Sr(NO₃)₂ in Pa3̄, no. 205 | DFT-PBEsol | K0: 35 GPa; vs measured: bulk modulus = 33.7 GPa (at 293 K)
La₂HfO₅ in Pnma, no. 62 | DFT-HSE06 | computed direct band gap: 5.62 eV
CuAl₂SCl₅ in Pmna, no. 53 | DFT-r2SCAN | formation enthalpy: -1.42 eV per atom
Ba₄BiSc₂O₆ in I4/mmm, no. 139 | DFT-r2SCAN | G: 40 GPa | modulus of elasticity: 101 GPa
Mg₁₂SbTe₁₀I in P4̄m2, no. 115 | r2SCAN+rVV10 | volumetric mass density: 3.76 g/cm³ | energy above the lowest-energy combination of other phases: 9 meV per atom | crystal binding energy relative to isolated atoms: 3.10 eV per atom
MoB₆O₁₂ in R3̄, no. 148 | r2SCAN+rVV10 | K0: 65 GPa
Bi₂O₃ in Cmcm, no. 63 | G0W0 from r2SCAN | computed Eg^QP (G₀W₀): 3.57 eV; vs measured: Bi2O3 (phase not stated): band gap = 2.8 eV (300 K, direct)
HfO₂ in Pa3̄, no. 205 | DFT-r2SCAN | G: 112 GPa | modulus of elasticity: 294 GPa; vs measured: HfO2 (P21/c): shear modulus = 109.2 GPa (powder, sonic resonance at room temperature); HfO2 (monoclinic, P21/c): Young's modulus = 240 GPa (298 K)
YHf3N5 in Cmcm | DFT-PBEsol | V/N: 12.3 Å3/atom
MgCdZn₂Se₄ in I4̄, no. 82 | r2SCAN+rVV10 | volumetric mass density: 4.90 g/cm³ | energy above the lowest-energy combination of other phases: 14 meV per atom | crystal binding energy relative to isolated atoms: 3.10 eV per atom
BiHf3Si3BO16 in P-4m2 | DFT-HSE06 | computed electronic band gap Eg with SOC included: 2.13 eV
ScPtIn in P6̄2m, no. 189 | DFT-r2SCAN | G: 36 GPa | modulus of elasticity: 99 GPa